Computed values

Sc2FeRuIn2 (Amm2) (+2.4% uniaxial strain along [100]) was studied in HSE06 (remark: without LO-TO splitting), where its highest Γ-point phonon frequency equals 291 cm⁻¹.

Within MN15, monoclinic ordered Cd0.25Zn0.75Te0.25Se0.75 (Pm) is found to have a computed band-gap energy of 2.8 eV.

Within HSE06, Tl3NbO4 (Imm2) (at 6 GPa) is found to have a computed band-gap energy of 2.6 eV.

Within PBEsol, triclinic Ga2AsPSe6Te2 (P1) is found to have an incompressibility of 23 GPa.

tetragonal CoGa2Se4 (cobalt gallium selenide) (I-42m) (+1.5% biaxial strain in the (001) plane, other dimensions held) was studied in HSE06, where its computed band-gap energy equals 2.2 eV.

Within r²SCAN+rVV10, tetragonal intermetallic ScHf4 (I4/m) is found to have a mean atomic volume of 22 A^3/atom.

Within r2SCAN, monoclinic ordered Mg0.25Cd0.5Zn0.25S (Pm) is found to have a Zn-site bond length averaged over the 4 nearest neighbours of 2.378 angstrom.

Within r2SCAN, rhombohedral BaTiO3 (R3m) (-0.8% biaxial strain in the (11-20) plane) is found to have a mean atomic volume of 13 A^3/atom. When unstrained BaTiO3 (R3m) is measured, the volume is 12.85 Å³/atom (diffraction).

Within r2SCAN, orthorhombic intermetallic Gd2MnCo2 (Immm) is found to have a mean atomic volume of 19 A^3/atom.

Within PBEsol, Zr3ON (R32) is found to have a lowest q = 0 optical phonon frequency ν_opt (minus sign if imaginary) of 139.2 cm⁻¹, a basal-plane resistivity due to electron-phonon scattering at room temperature of 88.56 μΩ-cm, a phonon-limited resistivity along the c axis at room temperature of 55.35 μΩ-cm, an electron-phonon interaction constant lambda of 0.453 and an electron mean free path at room temperature of 3.507 nm.

tetragonal Co2AlGe (cobalt aluminum germanide) (P4/mmm) was studied in LDA (VWN), where its computed band-gap energy equals 0.0 eV.

tetragonal intermetallic Mg3VRh4 (P4/mmm) was studied in r2SCAN, where its near-Fermi-level density of states (DOS, window half-width ≈ 0.2 eV) equals 0.299 states/eV per atom.

tetragonal BeZnS2 (beryllium zinc sulfide) (I-42d) was studied in SevenNet-l3i5 (machine-learned potential), where its lowest q = 0 optical phonon frequency ν_opt (minus sign if imaginary) equals 107.3 cm⁻¹.

Within GAM, NaCuAl2O4 (R-3m) (1 + 1 superlattice) is found to have an elastic stiffness c11 of 280.7 GPa, an elastic stiffness c12 of 113.7 GPa, an elastic stiffness c13 of 46.38 GPa, an elastic stiffness c33 of 245.7 GPa, an elastic stiffness c44 of -489.5 GPa and a median optical transition energy E_med of 9.164 eV.

Within PBEsol, rhombohedral CaY2TiO6 (calcium yttrium titanium oxide) (R3) is found to have a mean atomic volume of 13 A^3/atom.

tetragonal Co2MoSi3 (cobalt molybdenum silicide) (P-4m2) was studied in HSE06 (remark: doubtful), where its computed band-gap energy equals 0.3 eV.

tetragonal intermetallic WPtAg (P4/nmm) was studied in MACE-MPA-0 (machine-learned potential), where its lowest q = 0 optical phonon frequency ν_opt (minus sign if imaginary) equals 29.03 cm⁻¹.

tetragonal ordered Au4Sn0.5Si0.5 (P-42m) was studied in PBEsol, where its near-Fermi-level density of states (DOS, window half-width ≈ 0.4 eV) equals 0.192 states/eV per atom and its frequency of the highest optical mode at Γ in the computed cell equals 332.6 cm⁻¹.

Within r2SCAN, tetragonal intermetallic NbW3 (P4/mmm) is found to have a theoretical density of 16.39 g cm⁻³, a mean nearest-neighbor separation of 2.768 angstrom, a unit cell dimension a of 4.519 angstrom, a cell length c of 3.197 angstrom and a Nb-site bond length averaged over the 8 nearest neighbours of 2.768 angstrom.

orthorhombic CuSiSO2 (Pmc2_1) (at 2 GPa) was studied in r²SCAN+D3(BJ), where its mean atomic volume equals 13 A^3/atom.

Within MS1, rhombohedral Ba2BiNbO6 (barium bismuth niobium oxide) (R-3) (+2% biaxial strain in the (0001) plane) is found to have a computed band-gap energy of 2.3 eV. As measured, Ba2BiNbO6 (double perovskite, R-3) has a band gap of 2.8 eV (film, 300 K, UV-vis-NIR absorption).

trigonal HfVPtS6 (hafnium vanadium platinum sulfide) (P3m1) was studied in PBEsol, where its net magnetic moment μ equals 0.1 μB per atom.

rhombohedral ordered In0.6Al0.4P0.8Sb0.2 (R3m) (+4.5% biaxial strain in the (0001) plane) was studied in HSE06, where its computed E_g (direct) equals 0.297 eV, its strain energy per atom equals 41.92 meV atom⁻¹ and its direction-averaged in-plane stress σ_ip (positive for tension) equals 5.543 GPa.

monoclinic ZnGePSb (Cc) was studied in PET-OMat-S (machine-learned potential), where its incompressibility equals 56 GPa.